Relaxed structures from a DFT study of interstitial W in Sb2Se3 (Pnma)

They can include metastable forms and reference structures, such as a clean host or a free molecule. Learned potentials proposed many of the starting structures, and made any amorphous part.

A periodic cell (Sb24Se36W, charge +2, atomic moments summing to 1.7 μB), relaxed in r2SCAN+rVV10:
61
Lattice="0 0 -11.609 0 -11.9659 0 -12.0115 0 0" pbc="T T T"
Sb -4.247 -8.975 -11.154
Sb -4.289 -4.97 -11.235
Se -10.547 -5.039 -11.131
Sb -4.225 -0.964 -11.136
Se -10.521 -9.07 -11.015
Se -10.526 -0.961 -11.015
Se -6.639 -8.987 -10.089
Se -6.626 -4.961 -10.103
Se -6.652 -0.937 -10.129
Sb -11.77 -7.027 -9.812
Sb -11.792 -3.008 -9.845
Sb -11.788 -10.991 -9.637
Se -3.455 -6.981 -9.388
Se -3.467 -2.941 -9.381
Se -3.468 -10.948 -9.293
Se -9.432 -7.065 -8.386
Se -9.462 -2.948 -8.384
Se -9.526 -10.968 -8.127
Sb -5.604 -6.936 -7.859
Sb -5.622 -2.946 -7.837
Sb -5.622 -10.91 -7.66
Se -0.673 -4.997 -7.531
Se -0.603 -1.047 -7.351
Se -0.596 -8.925 -7.337
Sb -10.183 -5.023 -7.001
Se -4.453 -4.911 -6.462
Sb -10.224 -9.058 -6.326
Se -4.529 -8.866 -6.339
Sb -10.233 -1.002 -6.333
Se -4.53 -0.997 -6.343
Sb -1.695 -10.96 -5.467
Sb -1.647 -6.923 -5.392
Sb -1.653 -3.037 -5.372
Se -7.702 -6.78 -5.175
Se -7.7 -3.218 -5.16
Se -7.581 -10.994 -5.149
Se -11.261 -10.989 -4.499
W -9.559 -5.02 -4.481
Se -11.194 -3.034 -4.259
Se -11.239 -6.902 -4.115
Sb -6.21 -4.996 -3.842
Sb -6.522 -8.995 -3.72
Se -2.374 -8.945 -3.659
Sb -6.477 -1.044 -3.74
Se -2.381 -1.023 -3.655
Se -2.509 -4.979 -3.585
Se -8.658 -8.936 -2.182
Se -8.411 -4.98 -2.204
Se -8.621 -0.988 -2.192
Sb -0.339 -5.019 -2.011
Sb -0.294 -8.985 -1.939
Sb -0.291 -0.956 -1.942
Se -5.431 -10.918 -1.618
Se -5.362 -2.927 -1.452
Se -5.383 -6.994 -1.438
Se -1.605 -10.954 -0.694
Se -1.577 -7.025 -0.666
Se -1.561 -2.885 -0.668
Sb -7.772 -10.951 -0.454
Sb -7.746 -7.06 -0.303
Sb -7.714 -2.863 -0.315

A periodic cell (Sb24Se36W, charge +2, atomic moments summing to 1.6 μB), relaxed in r2SCAN+rVV10 with forces of up to 0.11 eV/Å left:
61
Lattice="0 0 -11.609 0 -11.9659 0 -12.0115 0 0" pbc="T T T"
Sb -4.351 -0.924 -11.239
Sb -4.577 -8.823 -11.056
Sb -4.473 -4.99 -11.076
Se -10.222 -4.827 -11.15
Se -10.402 -9.004 -11.033
Se -10.491 -1.046 -10.942
W -9.044 -6.93 -10.331
Se -6.78 -1.004 -10.226
Se -7.025 -8.813 -9.957
Se -6.966 -5.021 -10.045
Sb -11.821 -7.175 -9.855
Sb -11.631 -3.06 -9.593
Sb -11.654 -11.086 -9.468
Se -3.669 -10.86 -9.434
Se -3.607 -2.995 -9.42
Se -3.597 -6.926 -9.33
Se -9.447 -10.985 -8.041
Se -9.464 -2.991 -8.034
Se -9.139 -6.931 -7.865
Sb -5.756 -10.956 -7.685
Sb -5.821 -6.916 -7.697
Sb -5.712 -2.906 -7.716
Se -0.594 -0.971 -7.372
Se -0.536 -8.949 -7.322
Se -0.581 -4.995 -7.306
Se -4.44 -0.923 -6.457
Se -4.514 -8.958 -6.439
Se -4.492 -4.864 -6.425
Sb -10.215 -1.017 -6.27
Sb -10.213 -9.047 -6.16
Sb -10.247 -4.906 -6.184
Sb -1.725 -10.956 -5.394
Sb -1.681 -6.946 -5.436
Sb -1.739 -2.983 -5.357
Se -7.53 -11.025 -5.207
Se -7.41 -7.004 -5.163
Se -7.508 -2.937 -5.194
Se -11.341 -2.942 -4.365
Se -11.345 -10.944 -4.342
Se -11.345 -6.983 -4.322
Sb -6.23 -9.044 -3.947
Sb -6.207 -4.927 -3.92
Sb -6.331 -1.008 -3.74
Se -2.494 -8.94 -3.59
Se -2.445 -4.974 -3.578
Se -2.454 -0.971 -3.56
Se -8.621 -9.09 -2.557
Se -8.596 -4.859 -2.583
Se -8.611 -0.979 -2.316
Sb -0.328 -8.954 -2.106
Sb -0.262 -4.871 -2.05
Sb -0.329 -0.931 -1.861
Se -5.488 -6.951 -1.651
Se -5.385 -2.988 -1.556
Se -5.454 -10.926 -1.481
Sb -7.991 -6.986 -1.207
Se -1.495 -10.876 -0.599
Se -1.396 -6.88 -0.634
Se -1.497 -2.972 -0.607
Sb -7.848 -11.083 -0.49
Sb -7.8 -3.013 -0.487

A periodic cell (Sb24Se36W, charge +2, atomic moments summing to 1.5 μB), relaxed in r2SCAN+rVV10 with forces of up to 0.17 eV/Å left:
61
Lattice="0 0 -11.609 0 -11.9659 0 -12.0115 0 0" pbc="T T T"
Sb -4.269 -8.944 -11.2
Sb -4.298 -4.963 -11.177
Sb -4.315 -0.993 -11.178
Se -10.48 -9.024 -11.002
Se -10.55 -5.044 -10.852
Se -10.466 -1.023 -10.93
Se -6.642 -8.965 -10.123
Se -6.676 -4.986 -10.12
Se -6.696 -0.967 -10.071
Sb -11.797 -10.969 -9.749
Sb -11.841 -7.095 -9.631
Se -3.404 -10.948 -9.397
Se -3.477 -6.96 -9.382
Sb -11.805 -3.039 -9.431
Se -3.528 -2.983 -9.343
Se -9.588 -11.025 -8.143
Se -9.566 -7.099 -8.144
Se -9.521 -3.003 -8.142
Sb -5.577 -10.915 -7.852
Sb -5.636 -6.963 -7.783
Sb -5.699 -2.959 -7.77
Se -0.646 -5.047 -7.467
Se -0.69 -0.955 -7.349
Se -0.733 -9.079 -7.229
Se -4.455 -8.917 -6.41
Sb -10.265 -5.161 -6.361
Se -4.507 -4.949 -6.392
Sb -10.241 -0.974 -6.35
Se -4.486 -0.972 -6.417
Sb -10.269 -9.034 -6.262
Sb -1.803 -2.884 -5.72
Sb -1.732 -7.163 -5.429
Se -7.549 -11.004 -5.256
Sb -1.703 -10.998 -5.187
Se -7.589 -6.998 -5.227
Se -7.619 -3.017 -5.227
Se -11.319 -7.024 -4.514
Se -11.493 -3.105 -4.454
Se -11.292 -11.033 -4.3
Sb -6.389 -5.005 -3.932
Sb -6.382 -1.026 -3.917
Sb -6.411 -9.008 -3.839
Se -2.438 -8.96 -3.518
Se -2.455 -1.277 -3.538
Se -2.502 -5.03 -3.381
W -1.176 -3.276 -2.559
Se -8.581 -8.973 -2.279
Se -8.558 -1.002 -2.27
Se -8.551 -4.946 -2.25
Sb -0.214 -8.895 -1.844
Sb -11.6 -5.462 -1.68
Sb -11.679 -0.844 -1.707
Se -5.37 -10.958 -1.561
Se -5.388 -6.966 -1.528
Se -5.38 -2.962 -1.495
Se -1.422 -10.991 -0.738
Se -1.547 -6.997 -0.569
Sb -7.734 -10.961 -0.468
Sb -7.765 -6.986 -0.483
Sb -7.733 -2.989 -0.414
Se -1.626 -2.572 -0.308

A periodic cell (Sb24Se36W), relaxed in r2SCAN+rVV10 with forces of up to 0.15 eV/Å left:
61
Lattice="0 0 -11.609 0 -11.9659 0 -12.0115 0 0" pbc="T T T"
Se -10.559 -9.019 -11.052
Sb -4.243 -5.007 -11.132
Sb -4.184 -0.883 -11.14
Sb -3.933 -8.949 -11.007
Se -10.453 -5.064 -11.01
Se -10.432 -1.039 -11.021
Se -6.622 -1.03 -10.269
Se -6.631 -4.895 -10.153
Sb -11.746 -11.042 -9.752
Se -7.333 -8.966 -9.71
Sb -11.788 -7.013 -9.723
Sb -11.629 -3.038 -9.659
Se -3.418 -2.933 -9.344
Se -3.533 -10.848 -9.176
Se -3.465 -7.152 -9.146
W -5.348 -8.933 -8.578
Se -9.617 -10.973 -8.077
Se -9.639 -7.017 -8.085
Se -9.462 -3.011 -8.084
Sb -5.572 -2.93 -7.783
Sb -6.482 -6.503 -7.557
Sb -6.433 -11.363 -7.541
Se -0.687 -8.978 -7.275
Se -0.628 -4.988 -7.348
Se -0.634 -1.012 -7.343
Se -4.496 -5.006 -6.518
Se -4.46 -0.859 -6.455
Sb -10.266 -5.01 -6.289
Sb -10.277 -1.026 -6.29
Sb -10.323 -8.996 -6.21
Se -4.272 -8.941 -6.245
Sb -1.775 -10.941 -5.404
Sb -1.764 -7.012 -5.397
Sb -1.756 -3.004 -5.395
Se -7.413 -10.912 -5.083
Se -7.416 -7.105 -5.141
Se -7.457 -3.007 -5.069
Se -11.37 -3.004 -4.393
Se -11.357 -10.99 -4.327
Se -11.346 -6.98 -4.334
Sb -5.824 -8.996 -4.006
Sb -6.194 -4.997 -3.8
Sb -6.131 -1.05 -3.822
Se -2.43 -8.978 -3.554
Se -2.474 -4.954 -3.564
Se -2.475 -1.022 -3.565
Se -8.343 -8.963 -2.408
Se -8.447 -5.043 -2.339
Se -8.406 -0.95 -2.33
Sb -0.22 -8.949 -2.002
Sb -0.296 -4.932 -2.003
Sb -0.293 -1.014 -2.039
Se -5.214 -10.942 -1.466
Se -5.223 -3.017 -1.514
Se -5.24 -6.974 -1.391
Sb -7.677 -10.963 -0.657
Se -1.47 -10.976 -0.706
Sb -7.725 -6.998 -0.662
Se -1.495 -6.916 -0.714
Se -1.5 -2.963 -0.623
Sb -7.62 -2.963 -0.401

A periodic cell (Sb24Se36W, charge -2, atomic moments summing to 1.6 μB), relaxed in r2SCAN+rVV10 with forces of up to 0.10 eV/Å left:
61
Lattice="0 0 -11.609 0 -11.9659 0 -12.0115 0 0" pbc="T T T"
Sb -3.821 -9.038 -11.382
Sb -3.669 -0.888 -11.227
W -5.73 -11.023 -11.134
Sb -4.258 -4.997 -11.139
Se -10.599 -8.937 -10.953
Se -10.487 -5.007 -10.999
Se -10.569 -1.082 -10.933
Se -6.65 -4.984 -10.104
Se -6.938 -9.108 -9.901
Sb -11.787 -3.075 -9.653
Se -6.886 -0.851 -9.694
Sb -11.776 -10.999 -9.607
Sb -11.782 -6.943 -9.635
Se -3.556 -7.09 -9.415
Se -3.521 -2.91 -9.367
Se -3.495 -10.932 -9.309
Se -9.58 -10.96 -8.08
Se -9.566 -6.967 -8.108
Se -9.574 -3.026 -8.112
Sb -5.717 -2.85 -7.822
Sb -5.683 -7.025 -7.722
Sb -5.812 -10.961 -7.631
Se -0.66 -8.968 -7.323
Se -0.673 -4.965 -7.263
Se -0.65 -0.984 -7.324
Se -4.467 -4.98 -6.49
Se -4.485 -0.959 -6.378
Sb -10.286 -8.96 -6.283
Se -4.457 -8.904 -6.328
Sb -10.241 -5.006 -6.262
Sb -10.265 -1.036 -6.311
Sb -1.754 -6.918 -5.363
Sb -1.732 -3.002 -5.381
Sb -1.727 -10.932 -5.317
Se -7.625 -6.95 -5.181
Se -7.605 -3.06 -5.209
Se -7.509 -11.006 -5.141
Se -11.343 -6.987 -4.371
Se -11.338 -2.973 -4.375
Se -11.337 -10.954 -4.329
Sb -6.39 -4.997 -3.946
Sb -6.314 -9.039 -3.7
Sb -6.308 -1.011 -3.691
Se -2.421 -0.996 -3.551
Se -2.431 -8.922 -3.538
Se -2.428 -4.954 -3.544
Se -8.564 -1.03 -2.273
Se -8.537 -9.006 -2.201
Se -8.454 -4.996 -2.15
Se -5.102 -10.984 -1.965
Sb -0.235 -8.864 -1.979
Sb -0.181 -4.949 -1.996
Sb -0.23 -1.003 -1.986
Se -5.272 -2.934 -1.456
Se -5.305 -7.085 -1.378
Se -1.436 -10.92 -0.675
Se -1.486 -6.854 -0.69
Se -1.475 -3.008 -0.691
Sb -8.317 -11.04 -0.418
Sb -7.657 -3.038 -0.442
Sb -7.662 -7.131 -0.263

A periodic cell (Sb24Se36W, charge -2, atomic moments summing to 1.5 μB), relaxed in r2SCAN+rVV10 with forces of up to 0.11 eV/Å left:
61
Lattice="0 0 -11.609 0 -11.9659 0 -12.0115 0 0" pbc="T T T"
Sb -4.241 -4.899 -11.256
Sb -4.216 -8.876 -11.198
Sb -4.265 -0.93 -11.237
Se -10.583 -9.011 -11.001
Se -10.455 -4.956 -10.978
Se -10.555 -1.105 -10.981
Se -6.732 -8.963 -10.188
Se -6.673 -4.979 -10.183
Se -6.648 -0.995 -10.182
Sb -11.782 -10.995 -9.626
Sb -11.816 -7.065 -9.62
Sb -11.769 -3.084 -9.606
Se -3.501 -10.943 -9.41
Se -3.584 -6.982 -9.354
Se -3.491 -2.967 -9.42
Se -9.565 -10.991 -8.197
Se -9.544 -6.98 -8.167
Se -9.544 -2.982 -8.095
Sb -5.753 -10.88 -7.898
Sb -5.781 -6.95 -7.853
Sb -5.683 -2.964 -7.855
Se -0.712 -8.943 -7.412
Se -0.641 -4.876 -7.161
Se -0.689 -1.035 -7.237
Se -4.538 -0.871 -6.584
Se -4.554 -8.929 -6.5
Se -4.492 -5.001 -6.531
Sb -10.31 -8.912 -6.407
Sb -10.277 -0.995 -6.252
Sb -10.231 -4.961 -6.19
Sb -2.019 -2.824 -5.434
Sb -1.853 -10.919 -5.261
Sb -1.701 -6.804 -5.311
Se -7.39 -3.037 -5.305
Se -7.581 -11.014 -5.249
Se -7.589 -7.016 -5.207
Se -11.415 -10.906 -4.442
Se -11.292 -7.018 -4.414
Se -10.685 -2.982 -4.234
Sb -6.244 -0.995 -3.965
Sb -6.388 -9.012 -3.882
Sb -6.311 -5.045 -3.897
Se -2.547 -8.912 -3.554
Se -2.705 -1.01 -3.512
Se -2.391 -4.881 -3.444
W -0.746 -2.67 -3.016
Se -8.428 -1.024 -2.35
Se -8.565 -9.001 -2.301
Se -8.505 -5.006 -2.319
Sb -11.505 -0.482 -1.877
Sb -0.454 -8.954 -1.78
Sb -0.056 -5.003 -1.753
Se -5.382 -10.974 -1.592
Se -5.371 -6.985 -1.579
Se -5.342 -3.008 -1.556
Se -1.508 -11.091 -0.702
Se -1.604 -3.222 -0.57
Sb -7.751 -10.981 -0.507
Sb -7.726 -7.019 -0.465
Sb -7.756 -3.037 -0.535
Se -1.765 -7.322 -0.304

A periodic cell (Sb48Se72W, charge -4, atomic moments summing to 1.6 μB), relaxed in r2SCAN+rVV10:
121
Lattice="0 11.9659 11.609 0 11.9659 -11.609 -12.0115 0 11.609" pbc="T T T"
Se -0.678 11.233 -7.269
W -0.326 13.498 -6.017
Sb -1.345 16.048 -5.379
Sb -1.651 9.005 -5.274
Sb -2.809 13.037 -4.907
Sb -6.266 10.977 -3.863
Se -2.484 7.008 -3.541
Se -2.584 10.896 -3.303
Se -2.703 15.091 -3.17
Se -8.433 10.992 -2.282
Sb -0.364 3 -2.061
Sb -0.291 11.021 -1.979
Sb -0.5 18.935 -1.982
Sb -0.324 7.003 -1.891
Sb -0.352 14.902 -1.87
Se -5.283 9.027 -1.483
Se -5.358 16.922 -1.455
Se -5.321 12.984 -1.439
Se -1.574 4.951 -0.685
Se -1.527 8.863 -0.488
Sb -7.729 9.037 -0.456
Se -1.489 12.938 -0.457
Se -1.558 21.018 -0.536
Sb -7.724 12.976 -0.424
Se -1.669 17.217 -0.391
Sb -4.209 7.037 0.427
Se -10.287 10.654 0.371
Sb -4.234 10.966 0.425
Sb -4.235 14.944 0.485
Sb -4.255 18.866 0.456
Se -6.617 7.033 1.485
Se -6.619 10.997 1.495
Se -6.636 14.942 1.519
Sb -11.537 13.004 1.825
Se -3.502 5.008 2.239
Se -3.483 8.981 2.28
Se -3.475 12.975 2.307
Se -3.532 16.947 2.327
Se -3.498 20.91 2.268
Se -9.245 13.059 3.318
Se -0.969 2.666 3.385
Se -9.353 8.904 3.465
Se -9.624 16.824 3.641
Sb -5.698 5.068 3.759
Sb -5.667 8.976 3.841
Sb -5.664 12.962 3.821
Sb -5.694 20.889 3.786
Sb -5.702 16.946 3.892
Se -0.661 6.878 4.327
Se -0.618 10.975 4.278
Se -0.644 14.981 4.357
Se -0.635 19.031 4.398
Se -4.554 3.043 5.13
Se -4.521 22.909 5.136
Se -4.473 6.999 5.176
Sb -10.179 7.145 5.248
Se -4.486 10.976 5.204
Se -4.498 14.956 5.215
Se -4.467 18.937 5.19
Sb -10.298 11.541 5.323
Sb -9.943 14.839 5.457
Sb -10.364 18.868 5.484
Sb -1.819 8.756 6.349
Sb -1.744 12.884 6.255
Sb -1.699 16.967 6.254
Se -7.534 0.991 6.449
Se -7.535 4.975 6.432
Se -7.548 8.952 6.475
Se -7.525 12.92 6.508
Se -7.5 16.994 6.507
Se -7.501 20.949 6.456
Se -11.373 4.975 7.361
Se -11.328 9.122 7.39
Se -11.209 16.903 7.517
Sb -6.32 2.991 7.749
Sb -6.343 6.972 7.798
Sb -6.324 10.92 7.834
Sb -6.343 14.954 7.839
Sb -6.268 18.967 7.809
Se -11.379 13.123 7.962
Se -2.556 14.92 8.028
Se -2.615 6.951 8.095
Se -2.529 10.951 8.066
Se -8.482 2.972 9.344
Se -8.527 6.938 9.362
Se -8.519 10.941 9.393
Se -8.513 14.993 9.399
Se -8.474 18.976 9.351
Sb -0.359 10.945 9.696
Se -5.407 8.897 10.136
Se -5.384 12.951 10.122
Se -5.329 16.96 10.117
Se -1.518 12.97 11.013
Sb -7.754 4.98 11.185
Sb -7.792 8.908 11.224
Sb -7.778 12.941 11.152
Sb -7.714 17.007 11.172
Se -10.468 3.091 12.11
Sb -4.297 10.89 12.059
Sb -4.256 14.949 12.079
Se -10.448 18.836 12.17
Se -10.423 6.991 12.264
Se -10.441 10.977 12.335
Se -10.446 14.966 12.296
Se -6.696 6.925 13.125
Se -6.692 10.918 13.109
Se -6.64 14.967 13.124
Sb -11.705 16.947 13.535
Sb -11.477 20.899 13.488
Sb -11.738 4.914 13.649
Sb -11.635 8.903 13.654
Sb -11.635 12.93 13.694
Se -3.571 12.884 13.84
Se -9.467 8.909 15.248
Se -9.457 12.998 15.238
Se -9.526 16.982 15.204
Sb -5.737 12.963 15.405
Sb -10.278 10.927 16.976
Sb -10.282 15.018 17.031
Se -11.395 8.941 18.893
Se -11.378 12.943 18.908

A periodic cell (Sb48Se72W, charge -4, atomic moments summing to 1.6 μB), relaxed in r2SCAN+rVV10:
121
Lattice="0 11.9659 11.609 0 11.9659 -11.609 -12.0115 0 11.609" pbc="T T T"
Se -0.684 11.248 -7.264
W -0.318 13.507 -6.012
Sb -1.361 16.059 -5.372
Sb -1.661 9.018 -5.268
Sb -2.807 13.036 -4.912
Sb -6.254 10.988 -3.864
Se -2.483 7.013 -3.542
Se -2.591 10.897 -3.299
Se -2.718 15.082 -3.169
Se -8.427 10.991 -2.287
Sb -0.36 3.016 -2.049
Sb -0.292 11.029 -1.984
Sb -0.495 18.94 -2.003
Sb -0.322 7.019 -1.892
Sb -0.364 14.909 -1.862
Se -5.284 9.018 -1.484
Se -5.365 16.925 -1.457
Se -5.317 12.98 -1.44
Se -1.572 4.961 -0.677
Se -1.528 8.866 -0.491
Sb -7.731 9.041 -0.454
Se -1.556 21.028 -0.531
Se -1.49 12.937 -0.449
Sb -7.72 12.977 -0.429
Se -1.671 17.217 -0.403
Sb -4.211 7.035 0.435
Se -10.275 10.671 0.386
Sb -4.232 10.96 0.422
Sb -4.238 14.941 0.488
Sb -4.253 18.861 0.454
Se -6.617 7.026 1.486
Se -6.616 10.989 1.493
Se -6.641 14.94 1.517
Sb -11.545 13.006 1.825
Se -3.504 5.006 2.248
Se -3.486 8.975 2.284
Se -3.484 12.971 2.302
Se -3.535 16.948 2.326
Se -3.502 20.911 2.27
Se -9.243 13.052 3.322
Se -0.956 2.677 3.391
Se -9.344 8.897 3.468
Se -9.612 16.835 3.632
Sb -5.703 5.056 3.754
Sb -5.673 8.963 3.844
Sb -5.677 12.948 3.823
Sb -5.7 20.882 3.787
Sb -5.713 16.94 3.888
Se -0.658 6.874 4.327
Se -0.614 10.965 4.277
Se -0.641 14.97 4.349
Se -0.643 19.044 4.399
Se -4.565 3.031 5.129
Se -4.527 22.901 5.135
Se -4.476 6.988 5.18
Sb -10.183 7.133 5.241
Se -4.489 10.963 5.199
Se -4.506 14.948 5.207
Se -4.472 18.938 5.186
Sb -10.307 11.524 5.342
Sb -9.909 14.805 5.411
Sb -10.37 18.849 5.498
Sb -1.815 8.769 6.339
Sb -1.739 12.893 6.264
Sb -1.701 16.974 6.258
Se -7.524 0.995 6.444
Se -7.533 4.981 6.433
Se -7.541 8.953 6.476
Se -7.516 12.921 6.511
Se -7.502 17.001 6.506
Se -7.502 20.954 6.458
Se -11.371 4.984 7.355
Se -11.336 9.135 7.4
Se -11.247 16.92 7.545
Sb -6.315 2.998 7.742
Sb -6.337 6.974 7.803
Sb -6.31 10.92 7.835
Sb -6.339 14.964 7.845
Sb -6.277 18.98 7.806
Se -11.386 13.127 7.97
Se -2.554 14.925 8.037
Se -2.619 6.957 8.079
Se -2.528 10.945 8.069
Se -8.477 2.971 9.342
Se -8.527 6.942 9.362
Se -8.511 10.94 9.389
Se -8.514 14.989 9.4
Se -8.48 18.978 9.35
Sb -0.362 10.95 9.695
Se -5.4 8.905 10.139
Se -5.381 12.95 10.126
Se -5.329 16.955 10.119
Se -1.513 12.976 11.022
Sb -7.759 4.986 11.186
Sb -7.781 8.914 11.216
Sb -7.771 12.937 11.156
Sb -7.718 17.005 11.167
Se -10.466 3.096 12.119
Sb -4.286 10.89 12.064
Sb -4.253 14.949 12.081
Se -10.451 18.837 12.162
Se -10.427 6.991 12.263
Se -10.442 10.964 12.331
Se -10.449 14.969 12.291
Se -6.694 6.931 13.126
Se -6.688 10.921 13.114
Se -6.637 14.969 13.128
Sb -11.704 16.947 13.533
Sb -11.468 20.902 13.486
Sb -11.737 4.923 13.645
Sb -11.638 8.894 13.656
Sb -11.631 12.921 13.686
Se -3.57 12.884 13.846
Se -9.47 8.9 15.244
Se -9.447 12.989 15.23
Se -9.524 16.978 15.202
Sb -5.744 12.952 15.395
Sb -10.269 10.919 16.96
Sb -10.289 15.002 17.032
Se -11.393 8.941 18.893
Se -11.374 12.943 18.913

A periodic cell (Sb24Se36W, charge -4, atomic moments summing to 1.3 μB), relaxed in r2SCAN+rVV10:
61
Lattice="0 0 -11.609 0 -11.9659 0 -12.0115 0 0" pbc="T T T"
Sb -4.357 -8.986 -11.366
Sb -4.254 -5.139 -11.308
Se -10.245 -4.566 -11.225
Se -10.452 -9.215 -11.077
Sb -4.208 -1.01 -11.048
Se -10.488 -0.933 -11.044
W -10.225 -6.917 -10.353
Se -6.677 -9.036 -10.141
Se -6.593 -5.005 -10.129
Se -6.619 -1.042 -10.023
Sb -0.117 -3.213 -9.947
Sb -11.904 -11.108 -9.788
Sb -0.674 -6.181 -9.708
Se -3.644 -7.077 -9.397
Se -3.463 -10.979 -9.333
Se -3.437 -3.018 -9.337
Se -9.186 -6.965 -8.239
Se -9.578 -11.01 -8.102
Se -9.602 -3.054 -8.06
Sb -5.638 -10.936 -7.786
Sb -5.761 -6.965 -7.766
Sb -5.613 -2.997 -7.772
Se -0.64 -8.909 -7.215
Se -0.664 -0.974 -7.177
Se -0.589 -5.005 -7.035
Se -4.411 -5.029 -6.457
Se -4.476 -8.933 -6.422
Sb -10.215 -1.08 -6.356
Se -4.46 -0.977 -6.398
Sb -10.226 -9.061 -6.334
Sb -10.12 -5.008 -6.291
Sb -1.703 -10.901 -5.33
Sb -1.702 -6.965 -5.342
Se -7.517 -11.029 -5.154
Sb -1.738 -2.829 -5.229
Se -7.528 -7.059 -5.07
Se -7.44 -3.109 -5.137
Se -11.334 -10.927 -4.247
Se -11.367 -7 -4.168
Se -11.343 -2.939 -4.18
Sb -6.348 -1.076 -3.811
Sb -6.37 -9.041 -3.697
Sb -6.26 -5.115 -3.679
Se -2.506 -8.993 -3.466
Se -2.487 -4.923 -3.518
Se -2.487 -0.922 -3.461
Se -8.552 -1.058 -2.276
Se -8.583 -9.052 -2.218
Se -8.485 -4.994 -2.234
Sb -0.213 -4.953 -2.194
Sb -0.232 -8.995 -2.084
Sb -0.182 -0.935 -1.893
Se -5.02 -7.025 -1.645
Se -5.26 -3.031 -1.574
Se -5.394 -11.027 -1.494
Se -1.392 -6.896 -0.692
Se -1.542 -2.949 -0.675
Se -1.528 -10.976 -0.559
Sb -7.686 -3.042 -0.457
Sb -7.867 -10.997 -0.42
Sb -8.002 -6.974 -0.259

A periodic cell (Sb24Se36W, charge -4, atomic moments summing to 1.2 μB), relaxed in r2SCAN+rVV10 with forces of up to 0.14 eV/Å left:
61
Lattice="0 0 -11.609 0 -11.9659 0 -12.0115 0 0" pbc="T T T"
Sb -4.349 -5.067 -11.302
Sb -4.204 -9.016 -11.159
Sb -4.26 -1.14 -11.121
Se -10.497 -1.053 -11.05
Se -10.464 -8.937 -10.94
Se -10.598 -4.929 -10.914
Se -6.779 -5.074 -10.074
Se -6.562 -9.072 -10.032
Se -6.613 -0.989 -9.959
Sb -11.843 -2.957 -9.684
Sb -11.598 -10.923 -9.479
Se -3.453 -7.04 -9.378
Sb -11.672 -6.923 -9.445
Se -3.343 -11.044 -9.276
Se -3.495 -3.055 -9.322
Se -9.341 -11.085 -8.112
Se -9.455 -6.917 -8.056
Se -9.633 -2.932 -8.121
Sb -5.582 -10.999 -7.928
Sb -5.668 -7.131 -7.86
Sb -5.742 -2.954 -7.819
Se -0.438 -8.992 -7.492
Se -0.635 -4.955 -7.412
Se -0.637 -0.875 -7.282
Se -4.375 -5.055 -6.609
Se -4.423 -8.994 -6.421
Se -4.487 -1.083 -6.394
Sb -10.089 -1.084 -6.273
Sb -10.118 -8.874 -6.191
Sb -10.359 -4.963 -6.191
Sb -1.525 -10.924 -5.566
Se -7.699 -2.859 -5.39
Sb -1.867 -2.729 -5.374
Se -7.554 -7.241 -5.343
Se -7.501 -11.082 -5.16
Sb -1.878 -6.876 -5.111
Se -11.232 -7.041 -4.443
Se -11.297 -10.83 -4.31
Se -11.497 -3.083 -4.334
Sb -5.37 -5.427 -4.151
Sb -6.293 -9.043 -4.003
Sb -6.409 -1.193 -3.933
Se -2.36 -0.748 -3.657
Se -2.496 -8.775 -3.393
Se -3.411 -3.9 -3.328
W -2.98 -6.266 -2.704
Se -8.505 -9.019 -2.294
Se -8.469 -5.052 -2.191
Se -8.55 -1.088 -2.245
Sb -0.624 -5.136 -2.118
Sb -0.14 -9.037 -1.878
Sb -0.164 -0.969 -1.804
Se -5.327 -11.048 -1.481
Se -5.133 -7.089 -1.404
Se -5.528 -2.997 -1.239
Se -1.473 -10.955 -0.656
Se -1.557 -2.838 -0.652
Sb -7.727 -11.065 -0.551
Se -1.586 -7.104 -0.616
Sb -8.129 -6.993 -0.461
Sb -7.966 -3.241 -0.314
